Simulation summary

DFT (PBEsol) run on hafnium(III) nitride (P6_3/mmc, no. 194) finished: V/N = 11.5 Å3/atom; vs lab value: HfN (Fm-3m): volume 11.53 Å³/atom (diffraction)
SevenNet-l3i5 (machine-learned potential) run on CoGaO3 (Pm-3m, no. 221) finished: VRH shear modulus G = 32.46 GPa, polycrystalline Young's modulus (Hill) = 92.36 GPa, stiffness matrix element C11 = 228.8 GPa, stiffness matrix element C12 = 183.3 GPa, stiffness matrix element C44 = 41.21 GPa, Poisson's ratio (Hill) = 0.422
DFT (PBE) run on Fe6Co (C2/m), -0.5% uniaxial strain along [001] finished: lattice parameter along the a axis = 16.36 Å, lattice parameter b = 4.025 Å, c = 2.449 Å, volumetric mass density = 8.154 g/cm^3, avg. NN distance r_NN = 2.449 Å, minimum first-shell distance around Co = 2.449 Å
DFT (PBEsol) run on FeKSSe (Cc, no. 9), (001) in-plane biaxial strain of +1.2% (remark: not the ground state) finished: V/N = 24.5 Å3/atom
PBE+U run on EuPt2Sn3 (Cmcm) finished: E_f = -0.50 eV atom⁻¹
r2SCAN meta-GGA run on Ga2AlSb3 (P3m1) finished: calculated lowest direct band-gap energy E_dir = 0.715 eV
PET-MAD-S 1.6 (machine-learned potential) run on W3Nb (Ama2, no. 40) finished: bulk elastic modulus = 218 GPa
r²SCAN+rVV10 run on Nb2AsP (P1, no. 1) (remark: doubtful: it includes the strain energy of another functional's geometry) finished: energy relative to the Cc ordering = 2.071 meV atom⁻¹
RPBE run on GaAlP2 (P3m1, no. 156) finished: harmonic mean of the directional hole effective masses = 0.317 m₀
r2SCAN meta-GGA run on NbCrN2 (R-3m, no. 166), P = 5 GPa (remark: doubtful: it relaxed to a cell whose proportions differ from the given one's by over 8%) finished: V/N = 9.7 Å3/atom
r²SCAN+rVV10 run on V2Se5 (I4/mmm), at 6 GPa (remark: doubtful: the k-mesh, or the interpolation on it, may be too coarse) finished: density of states within about 0.2 eV of the Fermi energy = 0.647 states/eV per atom
WC run on cadmium diiodide, nanosheet, biaxial in-plane strain ε = +2.25% finished: EA = 3.81 eV